Computed values

HSE06 predicts that In₂SbAsS₆Se₂ [No. 1] has an avg. distance from Sb to its 4 NNs of 2.377 angstrom.
HSEsol gives the (112̄0) surface plane of SrAlSiH [No. 156] (16.8 Å film) a computed electronic band gap of 1.1 eV. Measurements on bulk SrAlSiH (P3m1) find an optical gap of 0.63 eV (at an unstated temperature, by optical absorption).
r2SCAN+D3(BJ) gives ZrSnPt₃Se₁₀ [No. 156] a density of states N(E) averaged over approximately E_F ± 0.4 eV of 0.135 states/eV per atom.
r2SCAN+rVV10 gives GeHfBr₆ [No. 12] a volume of 30 Å³ per atom.
r2SCAN+SOC gives hafnium-site scandium (site 1 of 2) in Hf₄NbC₅ [No. 12] (1 in 12) a density of states N(E) averaged over approximately E_F ± 0.4 eV of 0.199 states/eV per atom.
r2SCAN+rVV10 gives cobalt-site palladium (7-fold site) in Ta₄Co₅Sb₅ [No. 82] (1 in 10) a computed largest energy gap near the Fermi level of 1.176 eV and a computed energy gap between occupied and unoccupied states of 0.000 eV.
r2SCAN predicts that Hf3GaN2 [P63/mmc] has a density of states N(E) averaged over approximately E_F ± 0.4 eV of 0.339 states/eV per atom.
HSE06 predicts that tin-site magnesium (next to 4 Si) in Si₂GeSn [No. 1] (1 in 8) (remark: doubtful) has a computed energy gap between occupied and unoccupied states of 0.456 eV.
r2SCAN+D3(BJ)-ATM gives the (010) surface plane of SrRh₂B₂ [No. 70] (7.0 Å film) a density of states N(E) averaged over approximately E_F ± 0.2 eV of 0.379 states/eV per atom.
HSE06 predicts that the (110) surface of PbBiO2Cl [Cmcm] (20.4 Å film) has a surface energy σ of 0.3 J m-2.
PET-OMat-S (machine-learned potential) gives the (100) surface plane of tetragonal BaO₂ [No. 139] (20.8 Å film) a surface energy σ of 0.8 J m-2.
PBEsol predicts that a neutral missing gallium atom in Fe₃Ni₄Ga [No. 139] (32-atom cell, from the pure elements) has a ΔE_f of 2.4 eV.
DD-RSH-CAM gives a neutral missing cadmium atom (site 2 of 2) in Mg₂Cd₂Zn₃O₇ [No. 160] (42-atom cell) a computed energy gap between occupied and unoccupied states of 1.238 eV, a total magnetization of the cell of 2 μ_B and a maximum local spin moment of 0.837 μ_B.
r2SCAN predicts that the (100) surface plane of CdHgS₂ [No. 33] (14.3 Å film) has a surface energy σ of 0.3 J m-2.
PBEsol gives Ta substituting for Co in L10 CoPt [P4/mmm] (1 in 16) a substitution energy of -1.8 eV.
EAM (force field) predicts that Ni4Fe4CoPd5 [Pm] has a speed of sound (shear waves, polycrystal) of 2.287 km s⁻¹ and a θ_D from the mean sound velocity of 328.1 K.
PBEsol predicts that magnesium-site lead (13-fold site) in Mg₂Ga [No. 189] (1 in 18) (remark: doubtful) has a density of states N(E) averaged over approximately E_F ± 0.4 eV of 0.349 states/eV per atom.
PBEsol+D3(BJ) predicts that the (112̄0) surface plane of Mg₃N₂ [No. 167] (10.8 Å film) has a computed min. direct gap of 0.576 eV. As measured, bulk Mg3N2 (anti-bixbyite, Ia-3) has a band gap of 2.8 eV.
HSE03 gives the (112̄0) surface plane of NaLiCuF₆ [No. 149] (7.5 Å film) a net magnetization of 0.2 μB per atom.
LDA gives a (100) thin film of TaSiP (about 8 Å thick (on the ordered crystal's own axes), with W for the outermost Ta) a density of states N(E) averaged over approximately E_F ± 0.2 eV of 0.230 states/eV per atom.
HSE06 gives platinum-site silver in La₂PtCu₃ [No. 69] (1 in 6) a substitution energy of 1.8 eV.
PBEsol+DMFT gives the (010) surface plane of Co₆Ni₃Cu [No. 38] (12.3 Å film) a highest long-lived on-site d-electron moment in the paramagnetic (PM) phase of 1.668 μ_B, a maximum instantaneous local moment of a d shell of 1.894 μ_B and a ratio of the quasiparticle effective mass to the band mass of 3.088.
PBE0@PBE gives MgTe [No. 44] (under +0.5% of biaxial strain in the (110) plane) a computed largest energy gap near the Fermi level of 3.931 eV and a computed energy gap between occupied and unoccupied states of 3.931 eV. When unstrained MgTe (F-43m) is measured, the band gap is 3.5 eV (quoted in the Experimental column of Table 1).
r2SCAN predicts that La₈AsP₂NS₃ [No. 12] has a density of 5.428 g/cm3, an average nearest-neighbor distance of 2.839 angstrom, a lattice parameter a of 14.42 angstrom, a b-axis lattice constant of 8.377 angstrom, a lattice constant c of 8.377 angstrom and an interaxial angle β in the conventional cell of 124.8 °.
PBEsol predicts that NiCu2Sn4 [R-3m] has a minimum optical phonon frequency ω_min at the Γ point (imaginary modes negative) of 67.50 cm⁻¹.
SCAN+rVV10 predicts that the (010) surface of Ba2SeTe [Pmmn] (16.9 Å film) has a CBM depth below vacuum of 2.4 eV.
DSH predicts that Sr₂ZrPbO₆ [No. 146] has a computed electronic band gap of 5.1 eV.
r2SCAN gives the (112̄0) surface plane of Co₃NiCu₃ [No. 160] (3.7 Å film) a density of states N(E) averaged over approximately E_F ± 0.2 eV of 0.696 states/eV per atom, a DOS spin polarization near E_F of -46.30 % and a maximum local spin moment of 2.104 μ_B.
LDA gives the (11-20) surface of V2RhC [P63/mmc] (4.2 Å film) a density of states N(E) averaged over approximately E_F ± 0.2 eV of 0.905 states/eV per atom.
vdW-DF3-opt2 predicts that the (112̄0) surface plane of Hf₂AlC MAX phase [No. 194] (8.1 Å film) has an E_vac − E_F of 3.6 eV.
BEEF-vdW predicts that the (110) surface plane of CoGaGe [No. 216] (11.8 Å film) has a computed electronic band gap of 0.0 eV.
PBEsol gives Sr₄Si₃GeF₄ [No. 6] a volume of 20 Å³ per atom.